Crystal  Space group  System  measured  Method  Remark  Calculated band gap [eV]
trigonal Rb$_{2}$LiIrBr$_{6}$  P$\bar{3}$m1  (11$\bar{2}$0) biaxial strain, ε = +1.2%  -  RS-DDH  -  4.29
monoclinic Hf$_{3}$S$_{4}$Te$_{2}$  C2/m  (100) biaxial strain, ε = +2%  -  HISS  doubtful  0.30
VNbCSn  P-6m2  -  -  LDA (VWN)  -  0.00
InGa3P4  Amm2  -  -  HLE17  -  1.56
wurtzite MgSe  P6$_{3}$mc  +1.5% [1$\bar{1}$00] uniaxial strain  unstrained MgSe (zinc blende, F-43m): band gap = 4.05 eV (300 K)  r2SCAN  -  3.30
monoclinic ordered Ga$_{0.25}$Al$_{0.75}$Sb  Cm  -  -  SCAN  -  0.55
trigonal ordered GaP$_{0.5}$As$_{0.5}$  P3m1  sheared by +1.12% between the [11$\bar{2}$0] and [1$\bar{1}$00] axes  unstrained GaP0.5As0.5 (alloy, F-43m): band gap = 2.0 eV (300 K)  HSE06  -  1.54
cubic Pt$_{3}$Ga  Pm$\bar{3}$m  at the lattice parameters of Pt$_{3}$Sn  -  HISS  -  0.00